Computed values

Sc6SiSe3S2 [C2/m]; HSE (remark: doubtful: it includes the strain energy of another functional's geometry); energy of formation: -1.8 eV per atom
Ti3GaN [No. 127]; SG4 (remark: doubtful: it includes the strain energy of another functional's geometry); energy of formation: -1.1 eV per atom
Ge3Si11 [No. 8]; GGA-PBEsol; energy of formation: 0.0 eV per atom
Sc2S [No. 194]; HSE (remark: doubtful: it includes the strain energy of another functional's geometry); energy of formation: -1.3 eV per atom
Co3Ni [No. 59]; HSE (remark: doubtful: it includes the strain energy of another functional's geometry); energy of formation: 0.0 eV per atom
ZrSn2S4Se2 [No. 12], 2D sheet, 1 monolayer; r2SCAN+D3(BJ); energy of formation: -0.9 eV per atom
ScTi4Ir5 [No. 123]; rMS-RPBEl (remark: doubtful: it includes the strain energy of another functional's geometry); energy of formation: -0.9 eV per atom
V3Cr4 [No. 160]; GGA-PBEsol; energy of formation: -0.1 eV per atom
Zr6Al2P [No. 189]; r²SCAN; energy of formation: -0.7 eV per atom
HfTaMn2 [No. 123]; r²SCAN (remark: doubtful: it includes the strain energy of another functional's geometry); energy of formation: -0.1 eV per atom
BiSbAs2Se2 [No. 12]; GAM (remark: doubtful: it includes the strain energy of another functional's geometry); energy of formation: 0.0 eV per atom
Sr2YScAg2S2Se4 [No. 12]; PET-OMat-S (machine-learned potential); energy of formation: -1.5 eV per atom
Hf6AlAs2 [No. 189]; MS-B86bl; energy of formation: -0.6 eV per atom
Mg2AuSn [P4/mmm]; DFT-LDA (remark: doubtful: it includes the strain energy of another functional's geometry); energy of formation: -0.4 eV per atom
Mg2Y2Cu [No. 72]; HSE (remark: doubtful: it includes the strain energy of another functional's geometry); energy of formation: -0.1 eV per atom
RuCu5 [No. 12]; PET-OMAD-S (machine-learned potential); energy of formation: 0.1 eV per atom
Ti5TaN6 [C2/m]; vdW-DF-cx (remark: doubtful: it includes the strain energy of another functional's geometry); energy of formation: -2.1 eV per atom
TaW5Mo [No. 42]; BEEF-vdW (remark: doubtful: it includes the strain energy of another functional's geometry); energy of formation: 0.0 eV per atom
Bi2Sb2SeTe5 [No. 44]; r2SCAN+rVV10 (remark: doubtful: it includes the strain energy of another functional's geometry); energy of formation: 0.0 eV per atom
Zn2In2O5 [R3m]; N12 (remark: doubtful: it includes the strain energy of another functional's geometry); energy of formation: -1.5 eV per atom
Co2Cu3AgAl4 [No. 38]; GGA-PBEsol; energy of formation: 0.1 eV per atom
In3Ga2P5 [I-4m2]; DFT-LDA (remark: doubtful: it includes the strain energy of another functional's geometry); energy of formation: -0.3 eV per atom
SrYAuSe2S [No. 6]; r²SCAN; energy of formation: -1.7 eV per atom
Sc5ZrAu4 [No. 123]; SOGGA (remark: doubtful: it includes the strain energy of another functional's geometry); energy of formation: -0.6 eV per atom
Mn2SiGe3 [No. 38]; DFT-LDA (remark: not the ground state); energy of formation: -0.1 eV per atom
InGe6Te8 [R-3]; r2SCAN+rVV10; energy of formation: 0.0 eV per atom
Y2Fe3Al [P63/mmc]; vdW-DF2 (remark: doubtful: it includes the strain energy of another functional's geometry); energy of formation: -0.2 eV per atom
NbVO5 [No. 129]; DFT-LDA (remark: doubtful: it includes the strain energy of another functional's geometry); energy of formation: -2.8 eV per atom
NbMn2S6 [No. 12], 2D sheet, 1 monolayer; r2SCAN+D3(BJ); energy of formation: -0.9 eV per atom
SrAl2O4 [C2]; DFT-LDA (remark: doubtful: it includes the strain energy of another functional's geometry); energy of formation: -3.3 eV per atom [observed: SrAl2O4 (P21): formation enthalpy -2325 kJ/mol, or -3.442 eV/atom (298 K, Barin's thermochemical tables)]
IrCo3Te8 [C2/m]; HSE (remark: doubtful: it includes the strain energy of another functional's geometry); energy of formation: -0.2 eV per atom
Mn2IrAl [No. 216]; r²SCAN; energy of formation: -0.5 eV per atom